Task: estimate the r2SCAN+U result for NiMgF5 [P2_1/c].
Answer: mean Bader charge on magnesium atoms 1.81 e, mean Bader charge on nickel atoms 1.78 e and mean Bader charge on fluorine atoms -0.72 e

Task: estimate the r2SCAN+rVV10 result for ScOCl (scandium oxychloride) [Pmmn].
Answer: C11 157 GPa, C12 45.9 GPa, C13 13.0 GPa, C22 146 GPa, C23 14.0 GPa and C33 29.5 GPa

Task: estimate the r2SCAN+U result for Sr4FeIrO8 [Cmmm].
Answer: N_4d(E_F) of Sr in states/(eV·Sr atom) 0.065, N_3d(E_F) of Fe in states/(eV·Fe atom) 0.12, N_5d(E_F) of Ir in states/(eV·Ir atom) 2.67 and N_2p(E_F) of O in states/(eV·O atom) 0.29

In experiments on BaFeO3 (Pm-3m), the bulk modulus is 120 GPa (powder X-ray diffraction in a diamond-anvil cell to 50 GPa).
Q: What does r2SCAN+U give for cubic BaFeO3 [Pm-3m]?
A: The volume dependence of the magnetic moment, ∂ln m/∂ln V is 0.27 and the bulk modulus is 149 GPa.

Task: estimate the r²SCAN result for Zn3OF4 [Cc].
Answer: C11 134 GPa, C12 100 GPa, C13 90.5 GPa, C22 158 GPa, C23 77.2 GPa and C33 137 GPa

Q: What does r²SCAN give for ZnRu2Zr [P4/mmm]?
A: The perceptual lightness L* is 69, the a* value is -1, the b* (CIELAB color) is -10 and the CIELAB chroma C* is 10.

Task: estimate the r²SCAN result for SrZnGaAl2 [Imm2].
Answer: mean imaginary part of the interband dielectric function from 800 to 2500 nm 25

Task: estimate the r²SCAN result for Sn3CuRu2Mg3 [P-62m].
Answer: N_4d(E_F) of Ru in states/(eV·Ru atom) 0.89, N_3d(E_F) of Cu in states/(eV·Cu atom) 0.047, N_5s(E_F) of Sn in states/(eV·Sn atom) 0.048 and N_5p(E_F) of Sn in states/(eV·Sn atom) 0.33

Task: estimate the r2SCAN+rVV10 result for DyI2Cl [C2/m] (remark: 4f levels left out).
Answer: energy above hull (E_hull) 29 meV/atom, volumetric mass density 4.73 g/cc and ΔE_f with SOC -1.937 eV per atom

Task: estimate the r2SCAN+rVV10 result for SnCa2Te3 [P-3m1].
Answer: calculated band gap E_g 1.52 eV

Task: estimate the r²SCAN result for Cu2LaCa [Fm-3m].
Answer: interband ε_2 at 3 eV 8.3 and interband ε_2 at 5 eV 9.8

Q: What does r²SCAN give for SmLaNa2S4 [P2/m]?
A: The electron effective mass at 15° from the c axis is 0.56 mₑ, the effective mass of electrons along the crystallographic b axis is 0.65 mₑ and the m_e* at 15° from the (100) plane normal is 0.79 mₑ.